Computed values

We ran r²SCAN on Zr5Bi (P-62m) and found that its lightness in the CIE L*a*b* color space is 81, its CIELAB red-green coordinate a* is 2, its yellowness (b*) is 1 and its C* value in CIELAB color space is 2.
We ran r2SCAN+rVV10 on Pb3SnTe4 (Pm-3m) and found that its me* is 0.17 m0.
When Li2TaNbO6 (R3) is calculated with r²SCAN, the elastic constant C15 is 0.7 GPa.
When BaZnPuO5 (C2/c) is calculated with r²SCAN, the me* is 8.50 m0.
When KScPuBr6 (P-31c) is calculated with r2SCAN+rVV10, the volume is 34.6 Å³/atom.
When Nb3Ru (Fm-3m) is calculated with r²SCAN, the volume-normalised absorption cross-section of a small spherical particle in water over 400–700 nm is 9.4 μm²/μm³ and the volume-normalised absorption cross-section of a small spherical particle in water over 700–1350 nm is 2.4 μm²/μm³.
When hcp thulium (P6_3/mmc) is calculated with r²SCAN, the 450 nm reflectance is 53 %, the 550 nm reflectance is 54 %, the 633 nm reflectance is 50 % and the 650 nm reflectance is 50 %.
We ran HSE06 on CaMg2As2 (P-3m1) and found that its calculated band gap Eg is 1.91 eV.
We ran r²SCAN on Mg2CuGa (P2_1/m) and found that its elastic constant C11 is 118 GPa, its elastic constant C12 is 44.2 GPa, its elastic constant C13 is 39.2 GPa, its elastic constant C22 is 150 GPa, its elastic constant C23 is 29.5 GPa and its elastic constant C33 is 93.1 GPa.
We ran r2SCAN+rVV10 on Cs2Rb2ZnBi2 (R-3m) and found that its average Bader volume per Cs atom is 46.5 Å^3, its average Bader volume per Rb atom is 36.6 Å^3, its average Bader volume per Zn atom is 33.6 Å^3 and its average Bader volume per Bi atom is 70.6 Å^3.
We ran r2SCAN+U on Mg2MnF6 (P4_2/mnm) and found that its principal component of the electric field gradient at the magnesium site is 0.65 ×10²¹ V/m², its magnesium electric field gradient (EFG) asymmetry parameter is 0.26, its magnitude of the Mg quadrupole coupling constant is 3.13 MHz, its highest-frequency Mg NQR line is 0.926 MHz, its principal component of the electric field gradient at the manganese site is 2.69 ×10²¹ V/m² and its manganese electric field gradient (EFG) asymmetry parameter is 0.06.
When CrMnSi2 (P2_1) is calculated with r²SCAN, the ρλ product along the least favorable axis is 33.7 ×10⁻¹⁶ Ω m² and the current spin polarization is -99 %.
When C12H28N4O2P2 (P-1) is calculated with r2SCAN+rVV10, the volume is 8.5 Å³/atom. In the lab, C12H28N4O2P2 (P-1) shows a volume of 9.15 Å³/atom (diffraction).
When Y2MgPt4Zn3 (P-4m2) is calculated with r²SCAN, the Drude plasma energy ħΩ_p is 5.06 eV, the root-mean-square Fermi velocity is 6.46 ×10⁵ m/s, the figure of merit ρ0λ is 12.9 ×10⁻¹⁶ Ω m², the smallest principal plasma frequency is 4.90 eV, the maximum plasma frequency is 5.13 eV and the electrical resistivity times electron mean free path (ρ·λ) for transport along the best axis is 11.9 ×10⁻¹⁶ Ω m².
When NaCu2NbS4 (Ama2) is calculated with r²SCAN, the pressure coefficient of the band gap dE_g/dP is -80.4 meV/GPa, the calculated change in band gap per unit volumetric strain is 0.87 eV, the calculated dE_g^dir/d ln V is 0.67 eV and the B is 10.8 GPa.
When AlSnF5 (Immm) is calculated with r²SCAN, the calculated minimum vertical gap between the valence and conduction bands is 4.58 eV and the calculated Eg^SOC is 4.04 eV.